Computed values

Compound & Space group & Theory & Remark & Result & measured \\
\hline
TaFeB & P-62m & r2SCAN+DMFT at 600 K with a fixed double counting & - & T_vis of a 10 nm metal film from DMFT 18 %; Eg from paramagnetic DMFT optics 0.0 eV; optical spectral weight ratio SW_DMFT/SW_band (0.5 eV cutoff) 78 %; α(5000 nm) from DMFT 26.4 per μm; reflectivity at 5000 nm (DMFT) 79 %; share of incident solar energy absorbed by a flat surface in DMFT 43.8 % & - \\
BiCo2O6 & P-31m & PBEsol+DMFT at 600 K with no U on the anions & - & T_vis of a 10 nm metal film from DMFT 46 %; optical spectral weight ratio SW_DMFT/SW_band (0.5 eV cutoff) 81 %; share of incident solar energy absorbed by a flat surface in DMFT 59.1 %; α(5000 nm) from DMFT 19.8 per μm; reflectivity at 5000 nm (DMFT) 79 %; Eg from paramagnetic DMFT optics 0.0 eV & - \\
Mn5Ge3 & P63/mcm & r2SCAN+DMFT at 600 K with a fixed double counting & - & T_vis of a 10 nm metal film from DMFT 28 %; Eg from paramagnetic DMFT optics 0.0 eV; optical spectral weight ratio SW_DMFT/SW_band (0.5 eV cutoff) 85 %; α(5000 nm) from DMFT 22.0 per μm; reflectivity at 5000 nm (DMFT) 80 %; share of incident solar energy absorbed by a flat surface in DMFT 48.4 % & band gap 0 eV (metallic, no gap) \\
Ruddlesden–Popper Sr3V2O7 & - & r2SCAN+DMFT at 600 K with no U on the anions & as a metal, which may be false & T_vis of a 10 nm metal film from DMFT 91 %; DMFT solar absorptance of a flat metal surface 77 %; α(633 nm) from DMFT 3.1 per μm; reflectivity at 633 nm (DMFT) 10 %; energy gap of the paramagnetic state in the DFT+DMFT calculation of optical properties 0.0 eV & - \\
Mn3As & Cmcm & r2SCAN+DMFT at 600 K with no U on the anions and a fixed double counting & - & T_vis of a 10 nm metal film from DMFT 25 %; Eg from paramagnetic DMFT optics 0.0 eV; optical spectral weight ratio SW_DMFT/SW_band (0.5 eV cutoff) 67 %; α(5000 nm) from DMFT 20.1 per μm; reflectivity at 5000 nm (DMFT) 78 %; share of incident solar energy absorbed by a flat surface in DMFT 43.5 % & - \\
CaLa2CoO6 & R-3 & PBEsol+DMFT at 600 K with no U on the anions & as a metal, which may be false & T_vis of a 10 nm metal film from DMFT 67 %; optical spectral weight ratio SW_DMFT/SW_band (0.5 eV cutoff) 9 %; DMFT solar absorptance of a flat metal surface 77 %; α(633 nm) from DMFT 9.5 per μm; reflectivity at 633 nm (DMFT) 23 %; energy gap of the paramagnetic state in the DFT+DMFT calculation of optical properties 0.0 eV & - \\
Fe2Co3Ge & P-3m1 & r2SCAN+DMFT at 600 K with a fixed double counting & - & T_vis of a 10 nm metal film from DMFT 23 %; Eg from paramagnetic DMFT optics 0.0 eV; optical spectral weight ratio SW_DMFT/SW_band (0.5 eV cutoff) 52 %; α(5000 nm) from DMFT 24.0 per μm; reflectivity at 5000 nm (DMFT) 81 %; share of incident solar energy absorbed by a flat surface in DMFT 37 % & - \\
B20 manganese monosilicide & P213 & r2SCAN+DMFT at 600 K with a fixed double counting & - & T_vis of a 10 nm metal film from DMFT 30 %; Eg from paramagnetic DMFT optics 0.0 eV; optical spectral weight ratio SW_DMFT/SW_band (0.5 eV cutoff) 86 %; α(5000 nm) from DMFT 21.0 per μm; reflectivity at 5000 nm (DMFT) 79 %; share of incident solar energy absorbed by a flat surface in DMFT 52.4 % & band gap 0 eV (a metal, no gap) \\
TiFeAs & P-62m & r2SCAN+DMFT at 600 K with no U on the anions and a fixed double counting & - & T_vis of a 10 nm metal film from DMFT 26 %; Eg from paramagnetic DMFT optics 0.0 eV; optical spectral weight ratio SW_DMFT/SW_band (0.5 eV cutoff) 81 %; α(5000 nm) from DMFT 19.0 per μm; reflectivity at 5000 nm (DMFT) 77 %; share of incident solar energy absorbed by a flat surface in DMFT 43.9 % & - \\
Tb2FeCo2 & Immm & r2SCAN+DMFT at 600 K with a fixed double counting & 4f levels left out & T_vis of a 10 nm metal film from DMFT 19 %; Eg from paramagnetic DMFT optics 0.0 eV; optical spectral weight ratio SW_DMFT/SW_band (0.5 eV cutoff) 94 %; α(5000 nm) from DMFT 28.1 per μm; reflectivity at 5000 nm (DMFT) 84 %; share of incident solar energy absorbed by a flat surface in DMFT 36.6 % & - \\
filled skutterudite SrFe4As12 & - & r2SCAN+DMFT at 600 K with no U on the anions and a fixed double counting & - & T_vis of a 10 nm metal film from DMFT 17 %; Eg from paramagnetic DMFT optics 0.0 eV; optical spectral weight ratio SW_DMFT/SW_band (0.5 eV cutoff) 78 %; α(5000 nm) from DMFT 18.0 per μm; reflectivity at 5000 nm (DMFT) 77 %; share of incident solar energy absorbed by a flat surface in DMFT 51.1 % & band gap 0 eV (filled skutterudite, a metal, no gap) \\
Fe6Ge2B & P-62m & r2SCAN+DMFT at 600 K with a fixed double counting & - & T_vis of a 10 nm metal film from DMFT 28 %; Eg from paramagnetic DMFT optics 0.0 eV; optical spectral weight ratio SW_DMFT/SW_band (0.5 eV cutoff) 72 %; α(5000 nm) from DMFT 28.3 per μm; reflectivity at 5000 nm (DMFT) 84 %; share of incident solar energy absorbed by a flat surface in DMFT 42.9 % & - \\
Mn5Fe5Ga2 & C2/m & r2SCAN+DMFT at 600 K with a fixed double counting & - & T_vis of a 10 nm metal film from DMFT 21 %; Eg from paramagnetic DMFT optics 0.0 eV; optical spectral weight ratio SW_DMFT/SW_band (0.5 eV cutoff) 59 %; α(5000 nm) from DMFT 28.1 per μm; reflectivity at 5000 nm (DMFT) 84 %; share of incident solar energy absorbed by a flat surface in DMFT 35.3 % & - \\
Fe6Co & R-3m & r2SCAN+DMFT at 600 K with a fixed double counting & - & T_vis of a 10 nm metal film from DMFT 17 %; Eg from paramagnetic DMFT optics 0.0 eV; optical spectral weight ratio SW_DMFT/SW_band (0.5 eV cutoff) 62 %; α(5000 nm) from DMFT 39.8 per μm; reflectivity at 5000 nm (DMFT) 89 %; share of incident solar energy absorbed by a flat surface in DMFT 28.3 % & - \\
Nb3Fe20B6 & Fm-3m & r2SCAN+DMFT at 600 K with a fixed double counting & - & T_vis of a 10 nm metal film from DMFT 18 %; Eg from paramagnetic DMFT optics 0.0 eV; optical spectral weight ratio SW_DMFT/SW_band (0.5 eV cutoff) 96 %; α(5000 nm) from DMFT 32.3 per μm; reflectivity at 5000 nm (DMFT) 86 %; share of incident solar energy absorbed by a flat surface in DMFT 36.6 % & - \\
Zr5CoSb3 & P63/mcm & r2SCAN+DMFT at 600 K with no U on the anions and a fixed double counting & - & T_vis of a 10 nm metal film from DMFT 27 %; Eg from paramagnetic DMFT optics 0.0 eV; optical spectral weight ratio SW_DMFT/SW_band (0.5 eV cutoff) 99 %; α(5000 nm) from DMFT 30.0 per μm; reflectivity at 5000 nm (DMFT) 85 %; share of incident solar energy absorbed by a flat surface in DMFT 45.3 % & - \\
MnFeCo2 & P4/mmm & r2SCAN+DMFT at 600 K with a fixed double counting & - & T_vis of a 10 nm metal film from DMFT 18 %; Eg from paramagnetic DMFT optics 0.0 eV; optical spectral weight ratio SW_DMFT/SW_band (0.5 eV cutoff) 47 %; α(5000 nm) from DMFT 31.9 per μm; reflectivity at 5000 nm (DMFT) 85 %; share of incident solar energy absorbed by a flat surface in DMFT 29.8 % & - \\
Fe3InSi2 & P6/mmm & r2SCAN+DMFT at 600 K with a fixed double counting & - & T_vis of a 10 nm metal film from DMFT 34 %; Eg from paramagnetic DMFT optics 0.0 eV; optical spectral weight ratio SW_DMFT/SW_band (0.5 eV cutoff) 72 %; α(5000 nm) from DMFT 32.3 per μm; reflectivity at 5000 nm (DMFT) 85 %; share of incident solar energy absorbed by a flat surface in DMFT 47.4 % & - \\
TbFe4Si2 & Pnnm & r2SCAN+DMFT at 600 K with a fixed double counting & 4f levels left out & T_vis of a 10 nm metal film from DMFT 25 %; Eg from paramagnetic DMFT optics 0.0 eV; optical spectral weight ratio SW_DMFT/SW_band (0.5 eV cutoff) 98 %; α(5000 nm) from DMFT 22.9 per μm; reflectivity at 5000 nm (DMFT) 80 %; share of incident solar energy absorbed by a flat surface in DMFT 41.7 % & - \\
NbMn2 Laves phase & - & r2SCAN+DMFT at 600 K with a fixed double counting & - & T_vis of a 10 nm metal film from DMFT 12 %; Eg from paramagnetic DMFT optics 0.0 eV; optical spectral weight ratio SW_DMFT/SW_band (0.5 eV cutoff) 93 %; α(5000 nm) from DMFT 30.3 per μm; reflectivity at 5000 nm (DMFT) 85 %; share of incident solar energy absorbed by a flat surface in DMFT 33.2 % & - \\
Er2Mn2Si2C & C2/m & r2SCAN+DMFT at 600 K with a fixed double counting & 4f levels left out & T_vis of a 10 nm metal film from DMFT 28 %; Eg from paramagnetic DMFT optics 0.0 eV; optical spectral weight ratio SW_DMFT/SW_band (0.5 eV cutoff) 91 %; α(5000 nm) from DMFT 20.9 per μm; reflectivity at 5000 nm (DMFT) 79 %; share of incident solar energy absorbed by a flat surface in DMFT 48.3 % & - \\
cobalt monohydride (CoH) & Fm-3m & r2SCAN+DMFT at 600 K with a fixed double counting & - & T_vis of a 10 nm metal film from DMFT 42 %; Eg from paramagnetic DMFT optics 0.0 eV; optical spectral weight ratio SW_DMFT/SW_band (0.5 eV cutoff) 54 %; α(5000 nm) from DMFT 35.9 per μm; reflectivity at 5000 nm (DMFT) 89 %; share of incident solar energy absorbed by a flat surface in DMFT 40.6 % & - \\
Fe5Ga3Ge2 & Cmcm & r2SCAN+DMFT at 600 K with a fixed double counting & - & T_vis of a 10 nm metal film from DMFT 25 %; Eg from paramagnetic DMFT optics 0.0 eV; optical spectral weight ratio SW_DMFT/SW_band (0.5 eV cutoff) 89 %; α(5000 nm) from DMFT 26.1 per μm; reflectivity at 5000 nm (DMFT) 83 %; share of incident solar energy absorbed by a flat surface in DMFT 46.6 % & - \\
Er2Fe3Ga & R-3m & r2SCAN+DMFT at 600 K with a fixed double counting & 4f levels left out & T_vis of a 10 nm metal film from DMFT 22 %; Eg from paramagnetic DMFT optics 0.0 eV; optical spectral weight ratio SW_DMFT/SW_band (0.5 eV cutoff) 97 %; α(5000 nm) from DMFT 28.9 per μm; reflectivity at 5000 nm (DMFT) 84 %; share of incident solar energy absorbed by a flat surface in DMFT 38.9 % & - \\
antiperovskite Fe3RhN & Pm-3m & r2SCAN+DMFT at 600 K with no U on the anions and a fixed double counting & - & T_vis of a 10 nm metal film from DMFT 27 %; Eg from paramagnetic DMFT optics 0.0 eV; optical spectral weight ratio SW_DMFT/SW_band (0.5 eV cutoff) 80 %; α(5000 nm) from DMFT 37.0 per μm; reflectivity at 5000 nm (DMFT) 88 %; share of incident solar energy absorbed by a flat surface in DMFT 30.5 % & - \\
HoFe2Ge2 & I4/mmm & r2SCAN+DMFT at 600 K with a fixed double counting & 4f levels left out & T_vis of a 10 nm metal film from DMFT 28 %; Eg from paramagnetic DMFT optics 0.0 eV; optical spectral weight ratio SW_DMFT/SW_band (0.5 eV cutoff) 69 %; α(5000 nm) from DMFT 23.2 per μm; reflectivity at 5000 nm (DMFT) 80 %; share of incident solar energy absorbed by a flat surface in DMFT 48.1 % & band gap 0 eV (metallic, no gap) \\
Fe4Ni5Zn & Pmmm & r2SCAN+DMFT at 600 K with a fixed double counting & - & T_vis of a 10 nm metal film from DMFT 23 %; Eg from paramagnetic DMFT optics 0.0 eV; optical spectral weight ratio SW_DMFT/SW_band (0.5 eV cutoff) 62 %; α(5000 nm) from DMFT 32.4 per μm; reflectivity at 5000 nm (DMFT) 86 %; share of incident solar energy absorbed by a flat surface in DMFT 30.7 % & - \\
NdCo2In & Pmma & r2SCAN+DMFT at 600 K with a fixed double counting & 4f levels left out & T_vis of a 10 nm metal film from DMFT 23 %; Eg from paramagnetic DMFT optics 0.0 eV; optical spectral weight ratio SW_DMFT/SW_band (0.5 eV cutoff) 88 %; α(5000 nm) from DMFT 30.7 per μm; reflectivity at 5000 nm (DMFT) 86 %; share of incident solar energy absorbed by a flat surface in DMFT 37.9 % & - \\
Mn4FeAl5 & P4/mmm & r2SCAN+DMFT at 600 K with a fixed double counting & - & T_vis of a 10 nm metal film from DMFT 30 %; Eg from paramagnetic DMFT optics 0.0 eV; optical spectral weight ratio SW_DMFT/SW_band (0.5 eV cutoff) 40 %; α(5000 nm) from DMFT 26.8 per μm; reflectivity at 5000 nm (DMFT) 83 %; share of incident solar energy absorbed by a flat surface in DMFT 44.4 % & - \\
LaCoGe & P4/nmm & r2SCAN+DMFT at 600 K with a fixed double counting & - & T_vis of a 10 nm metal film from DMFT 33 %; Eg from paramagnetic DMFT optics 0.0 eV; optical spectral weight ratio SW_DMFT/SW_band (0.5 eV cutoff) 91 %; α(5000 nm) from DMFT 22.0 per μm; reflectivity at 5000 nm (DMFT) 81 %; share of incident solar energy absorbed by a flat surface in DMFT 50.4 % & - \\
Co5Si2B & I4/mcm & r2SCAN+DMFT at 600 K with a fixed double counting & - & T_vis of a 10 nm metal film from DMFT 30 %; Eg from paramagnetic DMFT optics 0.0 eV; optical spectral weight ratio SW_DMFT/SW_band (0.5 eV cutoff) 83 %; α(5000 nm) from DMFT 31.5 per μm; reflectivity at 5000 nm (DMFT) 86 %; share of incident solar energy absorbed by a flat surface in DMFT 46.2 % & - \\
Fe14CoGa & Cmmm & r2SCAN+DMFT at 600 K with a fixed double counting & - & T_vis of a 10 nm metal film from DMFT 18 %; Eg from paramagnetic DMFT optics 0.0 eV; optical spectral weight ratio SW_DMFT/SW_band (0.5 eV cutoff) 64 %; α(5000 nm) from DMFT 35.6 per μm; reflectivity at 5000 nm (DMFT) 87 %; share of incident solar energy absorbed by a flat surface in DMFT 31.1 % & - \\